DFT results

We ran GGA-PBEsol on O6 Sr2 Te1 Zn1 (C2/m) and found that its volume is 12.5 Å³ per atom.

Measurements on Ti (P63/mmc) find a volume of 17.64 Å³/atom (diffraction). We ran PET-OMAD-S (machine-learned potential) on alpha-Ti (P63/mmc) and found that its volume is 16.7 Å³ per atom.

When ZrNi (P4/mmm) (at 7.5 GPa) is calculated with MS2 (remark: doubtful: it includes the strain energy of another functional's geometry), the H − H(P4/nmm) is -125.4 meV/atom.

We ran GGA-PBEsol on ordered Hf0.5Ti0.5C (P4/mmm) and found that its formation energy is -0.90 eV atom⁻¹.

We ran PET-MAD-S 1.6 (machine-learned potential) on BeGeCTe (I212121) and found that its volume is 16.8 Å³ per atom.

We ran GGA-PBE on Ge1 Hf1 O8 Ti1 Zr1 (I-4) (+1% biaxial strain in the (001) plane) and found that its strain component in the direction normal to (001) is -0.790 %.

We ran GGA-PBE on Bi2 Ga1 Tl1 (P4/mmm) and found that its lattice parameter a is 4.831 Å, its unit-cell parameter c is 5.051 Å, its ρ is 9.750 g/cm³ and its mean nearest-neighbour distance is 3.416 Å.

In the lab, La1 O3 Sc1 (Pnma) shows a band gap of 6.0 eV (onset of optical conductivity). We ran MS2 on La1 O3 Sc1 (P3m1) and found that its theoretical energy band gap is 3.92 eV.

As measured, Bi1 Cu1 S2 (Pnma) has a formation enthalpy of -138.2 kJ/mol (298 K, EMF). When Bi1 Cu1 S2 (R-3m) is calculated with r²SCAN, the formation energy is -0.23 eV atom⁻¹.

When F12 K2 Ni3 Sn1 (R-3m) is calculated with r²SCAN, the maximum spin magnetic moment on a single atom is 1.760 Bohr magnetons.

We ran PET-OMat-S (machine-learned potential) on Fe6Co5Ni (Cmmm) and found that its bulk modulus K is 171 GPa.

When Nb1 O4 Ru1 (Cmmm) is calculated with SevenNet-0 (machine-learned potential), the volume is 11.6 Å³ per atom.

We ran r²SCAN on N4 O6 Ti5 Zr1 (Cm) (+1% biaxial strain in the (001) plane) and found that its theoretical direct gap Eg,dir is 2.056 eV.

We ran GGA-PBE on Mg3Zn2O5 (I4/mmm) (at 5 GPa) and found that its lattice parameter a is 2.999 Å, its unit-cell parameter c is 21.22 Å, its ρ is 4.936 g/cm³, its mean nearest-neighbour distance is 2.104 Å, its minimum distance from Zn to its nearest neighbors is 2.121 Å and its longest Zn bond length in the first coordination shell is 2.154 Å.

When ordered WS0.75Se1.25 (P3m1) (+2% biaxial strain in the (0001) plane, other dimensions held) is calculated with GFN1-xTB (tight binding), the average electron effective mass is 0.63 mₑ.

When ordered InSe0.5S0.5 (R3m) is calculated with SevenNet-l3i5+D3(BJ) (machine-learned potential) (remark: without LO-TO splitting), the highest phonon wavenumber at q = 0 (without LO–TO splitting) is 263 cm⁻¹.

When Ga1 N2 Y1 (P3m1) (+2.4% biaxial strain in the (0001) plane, other dimensions held) is calculated with PET-OMat-S (machine-learned potential), the elastic strain energy is 12.62 meV/atom and the average in-plane normal stress (+ tensile, − compressive) is 5.333 GPa.

We ran r2SCAN+D3(BJ) on Si2 Sn1 (P6/mmm) and found that its volume is 19.6 Å³ per atom.

We ran HSE on CeB6 (Pm-3m) and found that its magnetic moment per atom is 0.15 Bohr magnetons per atom.

When Ba2 Hf1 O6 Zr1 (Fm-3m) is calculated with GGA-PBE, the volume is 15.0 Å³ per atom.

When Cr1 Hf1 N3 Ti1 (P3m1) (-1% biaxial strain in the (0001) plane) is calculated with GGA-PBE, the strain component in the direction normal to (0001) is 0.875 %.

When Fe7Pd (Im-3m) is calculated with EAM (force field), the lowest optical phonon frequency at Γ (imaginary shown as negative) is 106.0 cm⁻¹.

We ran LDA on NbSnS4 (P-6m2) and found that its formation energy is -0.72 eV atom⁻¹.

We ran GGA-PBEsol on a sheet of ReSnS4 and found that its density of states N(E) averaged over approximately EF ± 0.2 eV is 0.641 states/eV per atom.